MACE-MPA-0 (machine-learned potential) gives ordered AgPS1.5Te1.5 (#8) a volume of 26.8 Å³ per atom.
DFT-PBE gives CsKPtCl3Br3 (R3m) (remark: without LO-TO splitting) a top optical phonon of 302 cm⁻¹.
DFT-PBEsol predicts that AgGaO2 (silver gallium oxide) (#160) has a density of 7.530 g/cm³, a mean distance to the nearest neighbour of 2.029 Å, a lattice constant a of 2.960 Å, a lattice constant c of 18.27 Å and a shortest distance from Ag to another atom of 2.143 Å.
DFT-PBE gives a two-dimensional crystal of SnCuO2 (remark: doubtful) a density of states within about 0.2 eV of the Fermi level of 0.254 states/eV per atom.
DFT-r2SCAN gives a two-dimensional crystal of MoTe4Br (in-plane uniaxial ε = +2%, ⊥ shortest lattice translation) an ionization potential of 5.24 eV.
DFT-HSE06 predicts that SnSi3Ge4 (Amm2) (+2.4% uniaxial strain along [010], other dimensions held) has a theoretical smallest direct gap of 0.523 eV.
DFT-PBEsol predicts that MoHfB4 (#47) has a density of 9.574 g/cm³, a mean distance to the nearest neighbour of 1.980 Å, a lattice constant a of 3.076 Å, a lattice constant b of 3.380 Å, a lattice constant c of 5.299 Å and a mean distance from the Hf site to its 12 nearest neighbours of 2.459 Å.
DFT-PBE gives CrHfCN (#156) an energy of formation of -0.42 eV per atom.
DFT-PBEsol predicts that Zr3Ge3N8 (#5) ((100)-plane biaxial strain: +0.5%) has a hole mass (harmonic mean over directions) of 0.932 m_e, an energy relative to the unstrained cell of 0.267 meV/atom and a mean in-plane stress, positive in tension of 0.768 GPa.
DFT-PBEsol predicts that Nb2Ti3N5 (#71) has a volume of 9.8 Å³ per atom.
DFT-PBE predicts that Ru2WTi (#123) has a density of states within about 0.2 eV of the Fermi level of 0.723 states/eV per atom and a mean Fermi velocity of 4.494 10⁵ m/s.
DFT-PBE predicts that Ag2CO3 (silver carbonate) (#11) (under +3.6% shear between [100] and [010]) (remark: doubtful) has a hole mass (harmonic mean over directions) of 1.162 m_e.
DFT-HSE06 predicts that Sc3BN4 (#38) has a theoretical smallest direct gap of 1.579 eV.
DFT-PBEsol predicts that t-zirconia has a theoretical band gap of 4.00 eV. In experiments on ZrO2 (P42/nmc), the band gap is 5.8 eV (tetragonal).
PET-MAD-S 1.6 (machine-learned potential) gives MoP (P-6m2) (remark: without LO-TO splitting) a top optical phonon of 369 cm⁻¹. In experiments on it, the highest zone-centre phonon is 409 cm⁻¹ (single crystal, Raman at room temperature).
DFT-PBEsol gives ordered Ge0.5Si2.5N4 (#82) (external pressure of 4 GPa) a change in volume of -1.544 %.